Computed values

crystal; space group; system; method; result; measured
ErNiZnSi2; P4/nmm, tetragonal; -; r²SCAN; resistivity at 300 K 15 μΩ cm; -
NaZnSb; Pnma; -; r²SCAN; volume 23 Å³/atom; NaZnSb (P4/nmm): volume 24.61 Å³/atom (diffraction)
Ir2PtInSn2; Amm2; spin-orbit: if heavy; Ziman's formula (on r²SCAN's electron-phonon coupling, with PBEsol's spin-orbit correction); rise of the phonon-limited resistivity with temperature at 300 K in r2SCAN, with any correction for spin-orbit coupling 0.346 % per K; -
SrNbO3(121); Pnma, orthorhombic; -; r²SCAN; work function 2.6 eV; -
NbGeSb; P4/nmm, tetragonal; spin-orbit: if heavy; the Boltzmann equation for a metal (on r²SCAN's electron-phonon coupling, with PBEsol's spin-orbit correction); "phonon-limited resistivity at 300 K in r2SCAN, with any correction for spin-orbit coupling 45.13 μΩ cm; phonon-limited resistivity at 300 K along the best direction 39.69 μΩ cm; ratio of the highest to the lowest resistivity by direction 1.57; mean free path of electrons at 300 K in r2SCAN, with any correction for spin-orbit coupling 13.2 nm; Drude lifetime of the electrons at 300 K in r2SCAN, with any correction for spin-orbit coupling 28.6 fs; resistivity at 300 K of a square wire 8 nm wide in r2SCAN, with any correction for spin-orbit coupling 101.5 μΩ cm"; -
Ge4Se3S; R3m; -; r²SCAN; bulk modulus 31 GPa; -
RbWSbO6; Ima2; -; r²SCAN; "density 5.93 g/cm³; energy above competing phases -38 meV/atom; cohesive energy 5.23 eV/atom"; -
MoTe2; C2/m; -; r²SCAN+D4; magnetic moment 0.0 μB/atom; -